formula & space group & measured & functional & remark & average volume per atom [Å3/atom] \\
\hline
AgLiCl2 & R-3m, #166 & - & PBEsol & - & 18.5 \\
ordered LuAl0.5Ga0.5B4 & Amm2, #38 & - & r2SCAN & - & 9.9 \\
ordered Ba0.5Ca0.5SnO3 & Fm-3m, #225 & - & PBE & - & 14.0 \\
rubidium chloride & Pm-3m, #221 & RbCl (Fm-3m): volume 35.63 Å³/atom (diffraction) & PBEsol & - & 29.4 \\
ordered Ga0.6Al0.4Sb & Imm2, #44 & - & r2SCAN & - & 29.1 \\
orthorhombic germanium(II) sulfide & Pnma, #62 & volume 20.54 Å³/atom (diffraction) & LDA & - & 19.1 \\
NbSiC2 & R3m, #160 & - & PBE & - & 12.4 \\
PtAgCu2 & Pmm2, #25 & - & PET-OMAD-S (machine-learned potential) & - & 13.7 \\
trigonal tellurium & P3121, #152 & volume 33.77 Å³/atom (diffraction) & PBE & - & 34.7 \\
NaReO4 & I41/a & - & PBEsol & - & 13.9 \\
Ru2Co3Si5 & P4/mmm, #123 & - & PBEsol & - & 11.2 \\
Pb4C3Ge & P3m1, #156 & - & PBE & - & 22.3 \\
ScGaO3 & R-3 & - & PBE & - & 11.0 \\
PdPtTe2 & R3m & - & PET-MAD-S 1.6 (machine-learned potential) & - & 23.6 \\
TiSnS4 & Imma, #74 & - & PBE & - & 22.5 \\
Hf3Si3N8 & Pm, #6 & - & PBEsol & - & 13.3 \\
CoAl6 & C2/m, #12 & - & MEAM (force field) & - & 15.0 \\
ordered PbZr0.5Hf0.5O3 & I4/m, #87 & - & SevenNet-0 (machine-learned potential) & - & 14.4 \\
Co4Cu7Si & P-43m, #215 & - & MACE-MPA-0 (machine-learned potential) & - & 14.2 \\
ordered Ge0.5Si0.5O2 & C2, #5 & - & PBEsol & - & 16.4 \\
CrPtTe2 & P-3m1, #164 & - & PBEsol & - & 21.1 \\
Fe & Fm-3m & volume 11.58 Å³/atom (diffraction) & CHGNet 0.3.0 (machine-learned potential) & - & 10.7 \\
ZrGeSi4N8 & Pm, #6 & - & PET-MAD-S 1.6+D3(BJ) (machine-learned potential) & - & 11.7 \\
CuAu-ordered In0.5Ga0.5P & - & - & RPBE & - & 24.4 \\
diamond cubic Si & Fd-3m & volume 20.02 Å³/atom (diffraction) & r2SCAN & - & 20.2 \\
Ti2HfCN2 & P-3m1 & - & MACE-MPA-0 (machine-learned potential) & - & 10.5 \\
TaNbC2 & Pm & - & PBE & - & 12.1 \\
nickel & - & volume 10.94 Å³/atom (diffraction) & EAM (force field) & - & 10.9 \\
YPtGe & F-43m, #216 & - & r2SCAN & - & 22.0 \\
AgCu & P4/nmm, #129 & - & PET-OMat-S (machine-learned potential) & - & 14.8 \\
In4Se3 & Pnnm & - & SevenNet-0 (machine-learned potential) & doubtful: it relaxed to a cell whose proportions differ from the given one's by over 8% & 29.4 \\
ordered LaMg0.25Zn0.75 & Im-3m, #229 & - & PET-MAD-S 1.6 (machine-learned potential) & - & 27.5 \\